DFT results

r2SCAN meta-GGA gives the titanium oxide Ti4O5 in No. 87 ((100) in-plane biaxial strain of -2%) a density of states within about 0.2 eV of the Fermi level of 0.434 states/eV per atom, an energy relative to the unstrained cell of 2.997 meV/atom and a mean in-plane stress, positive in tension of -4.580 GPa.
AM05 predicts that the palladium lead arsenide Pd5PbAs in No. 123 has a density of states within about 0.2 eV of the Fermi level of 0.454 states/eV per atom.
DFT (PBEsol) gives the Hf-Cd-Mg compound HfCdMg2 in No. 123 (using the TiCdMg2 cell parameters) a density of states within about 0.2 eV of the Fermi level of 0.665 states/eV per atom, a mean Fermi velocity of 4.451 10⁵ m/s, a shear modulus (Hill average) of 32.43 GPa, a Young's modulus (Hill average) of 87.00 GPa, an elastic constant C11 of 109.8 GPa and an elastic constant C12 of 101.6 GPa.
mBEEF predicts that cubic Laves phase Co2Y ((111) in-plane biaxial strain of +0.8%) has a density of states within about 0.2 eV of the Fermi level of 0.741 states/eV per atom, a spin polarisation near the Fermi level of -51.28 % and a largest spin moment on one atom of 1.257 μB.
WC gives the Fe-Co-Al compound Fe3CoAl4 in No. 123 (under 2 GPa pressure) a density of states within about 0.2 eV of the Fermi level of 0.866 states/eV per atom, a spin polarisation near the Fermi level of -66.70 % and a largest spin moment on one atom of 0.734 μB.
r2SCAN meta-GGA gives the Mn-Fe-Co-Pt compound MnFeCo2Pt4 in No. 25 a density of states within about 0.2 eV of the Fermi level of 0.547 states/eV per atom, a spin polarisation near the Fermi level of -38.97 % and a largest spin moment on one atom of 3.887 μB.
DFT (PBEsol) predicts that the Ir-Ni compound IrNi4 in No. 71 has a density of states within about 0.2 eV of the Fermi level of 1.731 states/eV per atom, a spin polarisation near the Fermi level of -20.65 % and a largest spin moment on one atom of 0.514 μB.
HSE06 hybrid DFT gives Co2B in I4/mcm (-0.5% uniaxial strain along [110]) (remark: doubtful: the cells may differ in a second way, such as a distortion that only some of them made, so their differences needn't come from the stated change) a density of states within about 0.2 eV of the Fermi level of 0.161 states/eV per atom, a spin polarisation near the Fermi level of -2.89 %, a largest spin moment on one atom of 1.685 μB, an energy relative to the unstrained cell of -0.014 meV/atom and a uniaxial stress, positive in tension of -3.165 GPa. Experimentally, unstrained Co2B (I4/mcm) has an ordered moment of 0.764 μB (for Co, saturation magnetization).
HSE06 hybrid DFT predicts that Ni3Pt4Cu in P4/mmm (+3% uniaxial strain along [001], other dimensions held) has a density of states within about 0.2 eV of the Fermi level of 0.344 states/eV per atom, a spin polarisation near the Fermi level of -28.95 % and a largest spin moment on one atom of 1.355 μB.
DFT (PBEsol) gives tetragonal monostrontium ruthenate in No. 140 a density of states within about 0.2 eV of the Fermi level of 0.548 states/eV per atom, a spin polarisation near the Fermi level of -19.62 % and a largest spin moment on one atom of 1.094 μB. Experiment gives SrRuO3 (Pnma) an ordered moment of 1.4 μB (for Ru, neutron powder diffraction).
HSE06 hybrid DFT gives the uranium cobalt germanide UCo2Ge2 in No. 139 a density of states within about 0.2 eV of the Fermi level of 0.509 states/eV per atom, a spin polarisation near the Fermi level of -38.82 % and a largest spin moment on one atom of 2.011 μB.
HSE06 hybrid DFT gives the Ni-Al-Sn compound NiAlSn in No. 107 a density of states within about 0.2 eV of the Fermi level of 0.413 states/eV per atom and a mean Fermi velocity of 9.552 10⁵ m/s.
AM05 predicts that the Mn-Sn compound MnSn in No. 12 has a density of states within about 0.2 eV of the Fermi level of 0.869 states/eV per atom, a spin polarisation near the Fermi level of -42.01 % and a largest spin moment on one atom of 3.101 μB.
DFT (PBEsol) gives the lanthanum iridium tin silicide LaIr2SnSi in No. 107 (using the LaIr2GeSi cell parameters) a density of states within about 0.2 eV of the Fermi level of 0.391 states/eV per atom.
mBEEF predicts that the francium copper chloride Fr2CuCl5 in No. 123 (remark: doubtful: the average over energy may be far from the value at the Fermi level itself, and can even change the other way) has a density of states within about 0.2 eV of the Fermi level of 0.381 states/eV per atom.
TPSS gives the barium tantalum selenide Ba3TaSe6 in No. 12 a density of states within about 0.2 eV of the Fermi level of 0.675 states/eV per atom.